PBE gives a two-dimensional crystal of CuGeO₂ (with the lattice vectors of CuSnO₂) an average nearest-neighbor distance of 2.002 Å, a vertical distance between the top and bottom atoms of 1.311 Å and an average distance from the Ge site to its 4 nearest neighbors of 2.155 Å.
PBEsol predicts that rhombohedral Ru₂BiAsO₆ in R3 (+1% isotropic strain within the (0001) plane) has a volume of 12 Å^3/atom.
GFN1-xTB (tight binding) predicts that hexagonal Al₃PAs₂ in P6₃mc (remark: without LO-TO splitting) has a highest Γ-point phonon frequency of 429 1/cm.
PBEsol predicts that Ga2Al3PAs4 in I-4m2 has a volume of 22 Å^3/atom.
HSEsol predicts that 1T-VCl₂ (remark: not the ground state) has a calculated bandgap energy of 3.8 eV.
PBEsol predicts that MgZn4O5 in Imm2 has an E_f of -1.7 eV atom⁻¹.
r2SCAN gives hexagonal ordered InGa₀.₅Al₀.₅Se₃ in P6̄m2 a Hill shear modulus of 23.70 GPa, a Hill Young's modulus EH of 63.53 GPa, an elastic stiffness constant C11 of 93.33 GPa, an elastic stiffness constant C12 of 68.71 GPa, an elastic stiffness constant C13 of 37.49 GPa and an elastic stiffness constant C33 of 122.5 GPa.
SevenNet-l3i5 (machine-learned potential) predicts that InGa2AlO6 in Cm (+1.5% biaxial strain in the (010) plane) has an E_strained − E_unstrained of 4.669 meV/atom and a mean biaxial stress (tension positive) of 4.231 GPa.
PBE gives orthorhombic In₂KCl₃ in Immm (remark: without LO-TO splitting) a highest Γ-point phonon frequency of 128 1/cm.
r2SCAN predicts that cubic NbTi₃C₄ in P4̄3m (uniaxial [110] strain of -2%) has a density of states within about 0.2 eV of the Fermi energy of 0.386 states/eV per atom.
PBE+D3(BJ) predicts that trigonal ordered WSe₁.₇₅Te₀.₂₅ in P3m1 ((0001) in-plane biaxial strain of +2%, no out-of-plane cell relaxation) has an average nearest-neighbor distance of 2.567 Å, a min. Te–1NN distance of 2.715 Å and a longest Te–neighbour distance in the first coordination sphere of 2.715 Å.
When Sn2Ni3S2 (R-3m) at ambient pressure is measured, the volume is 16.25 Å³/atom (diffraction). PBEsol predicts that shandite Sn₂Ni₃S₂ (5 GPa) has a volume of 15 Å^3/atom.
PBEsol predicts that hexagonal ReMgN₂ in P6₃/mmc has a volume of 10 Å^3/atom.
rVV10 predicts that GaAlBN3 in P-3m1 has a direction-averaged hole mass mh (harmonic mean) of 0.504 m₀.
GW (G0W0@PBE) gives orthorhombic SnHfO₄ in Cmmm (uniaxial [010] strain of +2%) a calculated Eg^dir of 3.887 eV.
PBE predicts that VO₂(R) (in the ferromagnetic phase) has a density of states within about 0.4 eV of the Fermi energy of 0.523 states/eV per atom, an electron spin polarization in an energy window around EF of 78.76 % and a largest atomic spin magnetic moment of 0.904 μ_B.
WC predicts that hexagonal GaCaLi in P6̄m2 has a density of states within about 0.2 eV of the Fermi energy of 0.830 states/eV per atom.
PBEsol predicts that tetragonal Ti₂LaKO₆ in P4/mmm (+3.6% shear, axes [100] and [001]) (remark: without LO-TO splitting) has a highest Γ-point phonon frequency of 736 1/cm.
PBEsol predicts that pyrochlore Zr₂Lu₂O₇ in Fd3̄m has a density ρ of 7.838 g/cm3, an average nearest-neighbor distance of 2.113 Å, a unit-cell parameter a of 10.30 Å and an average distance from the Zr site to its 6 nearest neighbors of 2.069 Å.
BLYP predicts that trigonal Al₃Ag₂Co in P3m1 (AFM stacking of FM (0001) layers) (remark: doubtful: it includes the strain energy of another functional's geometry) has an E − E(FM start) of 30.54 meV per Co atom.
GW (G0W0@LDA) predicts that CuAu-ordered GaAlAs2 in P-4m2 (-1.5% biaxial strain in the (001) plane) has a calculated bandgap energy of 1.4 eV.
GFN1-xTB (tight binding) predicts that tetragonal ordered Ga₀.₈Al₀.₂As in I4̄ (-1.6% isotropic strain within the (001) plane) has a volume of 23 Å^3/atom.
PBE+D3(BJ) gives trigonal Sn₄ZrS₈Se₂ in P3m1 a volume of 23 Å^3/atom.
PBEsol gives Ta5HfN6 in P-62m a density of states within about 0.4 eV of the Fermi energy of 0.133 states/eV per atom.
r2SCAN gives monoclinic BiHgO₂ in C2/m a conduction-band effective mass of 0.29 m₀.
Measurements on TaYO4 (C2/c) find a band gap of 5.0 eV (transmittance). GW (G0W0@PBEsol) predicts that tetragonal TaYO₄ in I4̄m2 has a calculated Eg^dir of 4.619 eV.
SCAN predicts that trigonal Sn₄Cu₂AuAg in P3m1 has a calculated bandgap energy of 0.0 eV.
PET-OMAD-S (machine-learned potential) gives monoclinic PdFeAs₂Se₂ in P2₁ (10 GPa) a volume of 16 Å^3/atom.
PBE gives InGaN2 in P3m1 an E_f of -0.1 eV atom⁻¹.
r2SCAN gives monoclinic VTaSe₅ in Pm (remark: doubtful) a direction-averaged hole mass mh (harmonic mean) of 2.327 m₀.
r2SCAN predicts that tetragonal Al₃Co in P4/mmm (remark: doubtful) has an average Fermi velocity of 6.142 10⁵ m/s.
MACE-MPA-0 (machine-learned potential) predicts that monoclinic Zr₃Si₃N₈ in C2 has a volume of 12 Å^3/atom.